DFT results

Calculations on CoNi₄Si₁₀ in R3̄m with GGA-PBEsol yield a mean atomic volume of 13 Å³ per atom.
With SevenNet-0 (machine-learned potential), we obtain for a freestanding sheet of germanium monoselenide (GeSe) (uniaxially strained by +1.6% along a shortest lattice vector) an energy difference ΔE with respect to the unstrained lattice of 0.500 meV/atom and a uniaxial stress (tension positive) of 0.250 N/m.
With GGA-PBE, we obtain for CoAg₂Cu in P6̄m2 (+1% (0001) biaxial strain, out-of-plane dimension fixed) an average DOS within approximately ±0.2 eV of the Fermi level of 0.706 states/eV per atom, a mean Fermi velocity ⟨v_F⟩ of 4.424 10⁵ m/s, a spin polarisation near the Fermi level of -54.97 %, a highest spin magnetic moment among all atomic sites of 1.829 μB, an energy difference ΔE with respect to the unstrained lattice of 2.219 meV/atom and an average in-plane stress (σ_xx + σ_yy)/2 (tensile > 0) of 2.768 GPa.
Calculations on ordered Sc₀.₆In₀.₄N in I4/mmm with GGA-PBE (remark: doubtful) yield a mean high-frequency relative permittivity of 10.25 and a long-wavelength index of refraction (isotropic average) of 3.202.
Calculations on HfSnO₄ in R3̄m with GGA-PBEsol yield an effective mass of electrons of 0.36 m₀.
Calculations on ordered Ge₀.₄Si₀.₆ in R3̄m with PET-OMat-S (machine-learned potential) yield a mean atomic volume of 22 Å³ per atom.
Calculations on ZrN in Fm-3m (on the lattice of TiN) with GGA-PBEsol yield an average DOS within approximately ±0.2 eV of the Fermi level of 0.252 states/eV per atom, a mean Fermi velocity ⟨v_F⟩ of 12.37 10⁵ m/s, a G_VRH of 257.3 GPa, a VRH Young's modulus of 684.2 GPa, an elastic stiffness coefficient c11 of 1512 GPa and an elastic stiffness coefficient c12 of 247.6 GPa. Experiment gives unstrained ZrN (NaCl type, Fm-3m) a shear modulus of 159 GPa. Experiment gives unstrained ZrN (cubic, Fm-3m) a Young's modulus of 500 GPa.
Calculations on NaZnAs in P4/nmm (+2.25% (001) biaxial strain, out-of-plane dimension fixed) with GGA-PBEsol yield an energy difference ΔE with respect to the unstrained lattice of 5.898 meV/atom and an average in-plane stress (σ_xx + σ_yy)/2 (tensile > 0) of 2.280 GPa.
With PBE+D3(BJ), we obtain for 1T-platinum diselenide in P3̄m1 a mean atomic volume of 20 Å³ per atom. When it is measured, the volume is 20.18 Å³/atom (diffraction).
Calculations on 3C-silicon carbide in F4̄3m with PET-OMat-S+D3(BJ) (machine-learned potential) yield an enthalpy of formation of -0.3 eV per atom. Experiment gives it a formation enthalpy of -65.3 kJ/mol (β, cubic, 298 K).
Calculations on cubic Laves phase ScIr₂ with r²SCAN yield a mean atomic volume of 17 Å³ per atom. As measured, it has a volume of 16.53 Å³/atom (diffraction).
Calculations on LiCaGa in P6̄m2 (in the unit cell of LiCaSn) with GGA-PBEsol (remark: without LO-TO splitting) yield an ω_max(Γ) of 316 cm-1.
With revPBE, we obtain for KCO₂ in Pbam (under +1.5% shear between [010] and [001]) a calculated lowest direct band-gap energy E_dir of 2.818 eV.
With GGA-PBE, we obtain for GST-225 (Ge₂Sb₂Te₅) in Cm a mean atomic volume of 32 Å³ per atom.
Calculations on anatase-type ZrO2 in I41/amd (+0.5% uniaxial strain along [001]) with GGA-PBEsol yield an energy difference ΔE with respect to the unstrained lattice of 0.103 meV/atom and a σ (uniaxial, tension positive) of 0.625 GPa.
With PET-OMat-S (machine-learned potential), we obtain for orthorhombic dinickel silicide (uniaxial strain ∥ [100]: +1%) an energy difference ΔE with respect to the unstrained lattice of 0.387 meV/atom and a σ (uniaxial, tension positive) of 1.125 GPa.
Calculations on Fe₇W in Im3̄m with EAM (force field) yield a G_VRH of 93.14 GPa, a VRH Young's modulus of 242.7 GPa, an elastic stiffness coefficient c11 of 280.3 GPa, an elastic stiffness coefficient c12 of 167.4 GPa, an elastic stiffness coefficient c44 of 130.2 GPa and an isotropic Poisson ratio (VRH) of 0.303.
With GGA-PBE, we obtain for CdNiSe₂ in R3m ((0001) biaxial strain, ε = +1.6%) a lattice parameter a of 4.144 Å, a c of 19.78 Å, a crystal density of 5.573 g/cm³, an average nearest-neighbor distance of 2.449 Å, a minimum distance from Ni to its nearest neighbors of 2.360 Å and a longest Ni bond length in the first coordination shell of 2.434 Å.
Calculations on HfZrO4 in P-4m2 (-3% biaxial strain in the (100) plane) with GGA-PBEsol (remark: without LO-TO splitting) yield an ω_max(Γ) of 692 cm-1.
Calculations on Ti5Si3C in P63/mcm (+0.5% biaxial strain in the (0001) plane) with CHGNet 0.3.0 (machine-learned potential) yield an energy difference ΔE with respect to the unstrained lattice of 0.548 meV/atom and an average in-plane stress (σ_xx + σ_yy)/2 (tensile > 0) of 1.176 GPa.
Calculations on PbSnCTe in R3m (uniaxial strain ∥ [112̄0]: +2%) with GGA-PBE yield a calculated band gap of 0.0 eV.
With MACE-MPA-0 (machine-learned potential), we obtain for Cs₆AuCuO₂ in P6̄m2 a G_VRH of 6.57 GPa, a VRH Young's modulus of 16.66 GPa, an elastic stiffness coefficient c11 of 21.51 GPa, an elastic stiffness coefficient c12 of 7.52 GPa, an elastic stiffness coefficient c13 of 5.61 GPa and an elastic stiffness coefficient c33 of 26.86 GPa.
With GGA-PBEsol, we obtain for IrCu in Cmmm (in the unit cell of CoCu) an average nearest-neighbor distance of 2.402 Å and a ⟨d⟩ from the Ir site to its 14 NNs of 2.590 Å.
With SevenNet-0 (machine-learned potential), we obtain for WC-type HfS in P-6m2 (remark: without LO-TO splitting) an ω_max(Γ) of 211 cm-1.
Calculations on Hf₃NbO₈ in P4̄m2 with PET-OMat-S (machine-learned potential) yield a mean atomic volume of 11 Å³ per atom.
Calculations on MnFePtPd in P4mm with MACE-MPA-0 (machine-learned potential) (remark: not the ground state) yield a G_VRH of 71.50 GPa, a VRH Young's modulus of 188.1 GPa, an elastic stiffness coefficient c11 of 247.6 GPa, an elastic stiffness coefficient c12 of 93.44 GPa, an elastic stiffness coefficient c13 of 153.1 GPa and an elastic stiffness coefficient c33 of 253.2 GPa.
Calculations on Sn₃ZnO₄ in P4mm with vdW-DF-cx yield a calculated band gap of 0.8 eV.
With HSE, we obtain for GeSiS2Se2 in C2 (C2 order with 50% unlike pairs) a calculated band gap of 2.4 eV.
Calculations on Mo3WS8 in Pmm2 with GFN1-xTB (tight binding) (remark: doubtful: it relaxed to a cell whose proportions differ from the given one's by over 8%) yield a harmonic average of the effective mass of holes over crystal directions of 0.942 m₀, a G_VRH of 27.93 GPa, a VRH Young's modulus of 71.80 GPa and an isotropic Poisson ratio (VRH) of 0.285.
With PET-MAD-S 1.6 (machine-learned potential), we obtain for InAlSb2 in Pmm2 an enthalpy of formation of 0.1 eV per atom.
With r²SCAN, we obtain for a sheet of ZrSnS4 (+2.4% uniaxial strain in its plane, at right angles to a shortest lattice vector) (remark: without LO-TO splitting) an ω_max(Γ) of 347 cm-1.
With GGA-PBEsol, we obtain for FeCoPd₂ in Fm3̄m (remark: doubtful) an average DOS within approximately ±0.2 eV of the Fermi level of 1.571 states/eV per atom, a mean Fermi velocity ⟨v_F⟩ of 2.150 10⁵ m/s and a spin polarisation near the Fermi level of -86.38 %.